PBE+D3(BJ) predicts that HfTe6VZr (P3m1, No. 156) has an E_f of -0.65 eV per atom.
PET-OMat-S (machine-learned potential) predicts that GaGeInSe4 (I-4m2, No. 119) has an E_f of -0.28 eV per atom.
GGA-PBEsol gives NV2 (I4_1/amd, No. 141) an E_f of -1.02 eV per atom. When NV2 (P-31m) is measured, the formation enthalpy is -264.5 kJ/mol (298 K).
GGA-PBEsol gives CoNi6Pt (P4/mmm, No. 123) an E_f of -0.02 eV per atom.
r²SCAN gives B6Ta5 (Cmmm, No. 65) an E_f of -0.85 eV per atom.
GGA-PBE predicts that MgVPCl (P4/mmm) has an E_f of -0.47 eV per atom.
PBE+D3 predicts that S5Se3Sn4 (Cm, No. 8) (Cm atomic arrangement with 33% mixed pairs) (remark: doubtful: it includes the strain energy of another functional's geometry) has an E_f of -0.44 eV per atom.
r²SCAN gives TaWMo2N4 (P3m1) (remark: doubtful: it includes the strain energy of another functional's geometry) an E_f of -0.59 eV per atom.
GGA-PBE predicts that N7Ti4V2Zr (R3m, No. 160) has an E_f of -1.47 eV per atom.
PBEsol+D3 predicts that GaSbSe2Te (R3m, No. 160) has an E_f of -0.28 eV per atom.
revTPSS gives KLiBi2O6 (R32) (remark: doubtful: it includes the strain energy of another functional's geometry) an E_f of -1.11 eV per atom.
MS2 predicts that HgMgSeTe (Pmm2, No. 25) has an E_f of -0.64 eV per atom.
r²SCAN predicts that N2TiZr (Cm, No. 8) has an E_f of -1.93 eV per atom.
optB86b-vdW predicts that NZr (P6_3/mmc, No. 194) (starting from the P63/mmc structure) has an E_f of -1.94 eV per atom. Experimentally, NZr (fcc metal lattice, Fm-3m) has a formation enthalpy of -365.3 kJ/mol, or -1.893 eV/atom (298 K).
GGA-PBE predicts that Co3IrSi4 (R3, No. 146) has an E_f of -0.59 eV per atom.
PET-OMAD-S (machine-learned potential) gives TiW4 (I4/m, No. 87) an E_f of -0.07 eV per atom.
PBE+U predicts that FeLiNaO2 (Cmc2_1, No. 36) has an E_f of -1.63 eV per atom.
LAK gives Co2Ge2Ni (P3m1, No. 156) (remark: doubtful: it includes the strain energy of another functional's geometry) an E_f of 0.20 eV per atom.
PBE+U gives Mn3O14Pr2Sb3 (C2/m, No. 12) an E_f of -2.44 eV per atom.
GGA-PBE predicts that rock-salt TaC (Fm-3m) has an E_f of -0.65 eV per atom. When it is measured, the formation enthalpy is -144.1 kJ/mol, or -0.7467 eV/atom (compiled thermochemical value).
GGA-PBE predicts that GeO2Pd (Imma, No. 74) has an E_f of -0.75 eV per atom.
LDA gives CNTi2W2 (I-4m2, No. 119) an E_f of -0.77 eV per atom.
GGA-PBEsol predicts that AsBiGa12P6Sb4 (Cm, No. 8) has an E_f of -0.18 eV per atom.
GGA-PBEsol predicts that CaCu2La2O6 (I4/mmm, No. 139) has an E_f of -2.38 eV per atom.
GGA-PBE predicts that HoFe2Ga3 (Cmcm) has an E_f of -0.33 eV per atom.
vdW-DF-cx gives BNb4PS2 (P-3m1, No. 164) (remark: doubtful: it includes the strain energy of another functional's geometry) an E_f of -0.94 eV per atom.
LDA predicts that GaInSb2 (P3m1, No. 156) has an E_f of -0.07 eV per atom.
vdW-DF-cx predicts that I4LaLi (Pmc2_1, No. 26) (remark: doubtful: it includes the strain energy of another functional's geometry) has an E_f of -1.79 eV per atom.
revPBE predicts that VNbO4 (Cmmm) (remark: doubtful: it includes the strain energy of another functional's geometry) has an E_f of -2.29 eV per atom.
PBEsol+D3 gives B4AlNP4 (R3m) (remark: doubtful: it includes the strain energy of another functional's geometry) an E_f of -0.66 eV per atom.
RPBE gives MoRu3Ti2 (P4/mmm, No. 123) (remark: doubtful: it includes the strain energy of another functional's geometry) an E_f of -0.38 eV per atom.
GGA-PBEsol gives In4P2AsSb (Pmm2) an E_f of -0.14 eV per atom.